Calculated properties

Formula & Space group & Case & measured & Method & Remark & Result \\
\hline
matlockite-type BaFCl & - & - & - & rSCAN & - & calculated max. energy gap near E$_F$ 5.883 eV; calculated electronic gap between occupied and empty levels 5.883 eV \\
hexagonal Sr$_2$Ag$_5$Zn$_5$ & P6mm, No. 183 & silver-site palladium (Pd$_\text{Ag}$) (6-fold site), x_Pd = 6.67% & - & PBE & doubtful & D(E) averaged from about 0.4 eV below to about 0.4 eV above E$_F$ 0.423 states/eV per atom \\
Mg3ZnO4 & Pmmm & neutral Mg vacancy (site 1 of 2), 32-atom cell & - & PBE+D3 & - & net spin magnetisation per cell 1.979 μ_B; max. atomic spin moment m$_s$ 0.157 μ_B \\
monoclinic NbW$_2$S$_6$ & Cm, No. 8 & two-dimensional (2D) nanosheet, number of layers: 1 & - & PBE+D3(BJ) & - & D(E) averaged from about 0.2 eV below to about 0.2 eV above E$_F$ 0.363 states/eV per atom \\
Ti5CN4 & Immm & (010) surface, 8.5 Å film & - & PBE & - & mean NN distance 2.045 Å; film thickness measured between the outermost atomic centers 6.543 Å; separation of the closest pair of atoms 1.952 Å \\
Bi3SbS2Te4 & Cm & sheet, 2 layers & - & PBEsol+D3(BJ) & doubtful & EA 4.2 eV \\
cubic Mg$_3$Ru$_2$ & P4$_1$32, No. 213 & - & volume = 16.68 Å³/atom (293 K, diffraction) & PBEsol & - & cell volume per atom 16 Å3/atom \\
wulfenite (PbMoO$_4$) & I4$_1$/a, No. 88 & (001)-oriented surface, thickness t = 12.0 Å & - & r²SCAN+rVV10 & - & γ$_{surf}$ 0.5 J m⁻² \\